Simulation summary

According to PET-OMat-S+D3(BJ) (machine-learned potential), orthorhombic CdP2 has an energy of formation of -0.1 eV/atom. At the r2SCAN level, BaTaNO2 [P4mm] shows an energy of formation of -2.6 eV/atom. At the PET-OMat-S (machine-learned potential) level, MnFeGa [I4mm] shows an energy of formation of 0.0 eV/atom. According to r2SCAN-L, Cd2AsI [I-42d] has an energy of formation of -0.4 eV/atom. According to HSE06, Ba3Zn2Sb4 (barium zinc antimonide) [C2/m] has an energy of formation of -0.9 eV/atom. At the r2SCAN level, the V-Zn-Cu compound V2ZnCu [P4mm] shows an energy of formation of 0.1 eV/atom. According to r2SCAN, LuInSe2 (lutetium indium selenide) [R3m] has an energy of formation of -1.4 eV/atom. According to HSE06, Ti2TaCN2 [Imm2] has an energy of formation of -1.4 eV/atom. According to HSE06, CuSnSb (copper tin antimonide) [P3m1] (remark: doubtful: it relaxed to a cell whose proportions differ from the given one's by over 8%) has an energy of formation of 0.1 eV/atom. According to LDA, Cs4Br2IClF4 [Amm2] has an energy of formation of -2.2 eV/atom. At the r2SCAN level, CaCdNH [P63mc] shows an energy of formation of -0.4 eV/atom. At the optB86b-vdW level, Nb2Si [I4/mcm] (remark: doubtful: it includes the strain energy of another functional's geometry) shows an energy of formation of -0.6 eV/atom. According to PET-OMat-S (machine-learned potential), Au5InSb (gold indium antimonide) [P4/mmm] has an energy of formation of 0.0 eV/atom. At the PBEsol level, LiGeNO [Pmmn] shows an energy of formation of -1.1 eV/atom. At the optPBE-vdW level, CuAsS [P-3m1] shows an energy of formation of -0.2 eV/atom. In the lab, CuAsS (Pnma) shows a formation enthalpy of -64.3 kJ/mol (at 298 K, by electromotive force measurements). At the LDA level, Zn3SnTe4 (zinc tin telluride) [I-42m] shows an energy of formation of -0.2 eV/atom. At the PBEsol level, the Sc-Au-Ag compound Sc2Au3Ag [P4mm] shows an energy of formation of -0.7 eV/atom. At the PET-OMat-S (machine-learned potential) level, Ti3Zn2Si (titanium zinc silicide) [P4/mmm] shows an energy of formation of -0.3 eV/atom. At the HSE06 level, Rb2Mg2H4ClF [I4/mmm] shows an energy of formation of -1.0 eV/atom. At the LDA level, BaPO3 [Fm-3m] shows an energy of formation of -2.4 eV/atom. At the r2SCAN level, the Nb-Ru compound Nb2Ru [P4/mmm] shows an energy of formation of -0.2 eV/atom. At the r2SCAN level, corundum Ir2O3 shows an energy of formation of -0.5 eV/atom. At the PBEsol level, Na3In3SeS5 [P31m] shows an energy of formation of -0.9 eV/atom. According to PBEsol, the Zr-Pd-Au compound Zr2PdAu [Fm-3m] has an energy of formation of -0.5 eV/atom.